Simulation summary

- orthorhombic PbGa2O4 (space group #40): PBE0@PBE calculated minimum direct band gap 5.637 eV
- tetragonal Sr2ZrTiO6 (space group #123): LAK calculated minimum direct band gap 3.108 eV
- cubic C (space group #227), (001) in-plane biaxial strain of -1.5%: DFT-PBE calculated minimum direct band gap 5.475 eV; vs measured: unstrained C (diamond, Fd-3m): smallest direct gap 7.35 eV
- cubic ordered Sc0.75In0.25N (space group #215), (111) in-plane biaxial strain of -0.5%: DFT-PBEsol calculated minimum direct band gap 2.103 eV
- tetragonal CaSc2Si2 (space group #99): GW (G0W0@PBEsol) calculated minimum direct band gap 0.989 eV
- CdSb-type ZnSb, under an applied pressure of 2 GPa: DFT (LDA) calculated minimum direct band gap 0.562 eV
- defect chalcopyrite CdAl2Te4, (001) in-plane biaxial strain of -1.5%: DFT-HSE06 calculated minimum direct band gap 2.776 eV
- tetragonal BaTiO3 (space group P4mm), +2% biaxial strain in the (110) plane: GW (G0W0@PBE) calculated minimum direct band gap 3.770 eV; vs measured: unstrained BaTiO3 (tetragonal, P4mm): smallest direct gap 3.05 eV (single crystal, 298 K, from k^2 extrapolation, optical absorption edge)
- hexagonal CsCl (space group #194): DFT-r2SCAN calculated minimum direct band gap 5.054 eV; vs measured: CsCl (Pm-3m): band gap 8.3 eV
- GaAl2PAs2 (space group P3m1), +0.75% uniaxial strain along [0001]: GW (G0W0@PBE) calculated minimum direct band gap 1.813 eV
- tetragonal ordered Si0.5Ge0.5O2 (space group #119): GW (G0W0@PBE) calculated minimum direct band gap 6.187 eV
- tetragonal CsRbClI (space group #99), -3.6% biaxial strain in (001), no Poisson relaxation: GW (G0W0@LDA) calculated minimum direct band gap 6.389 eV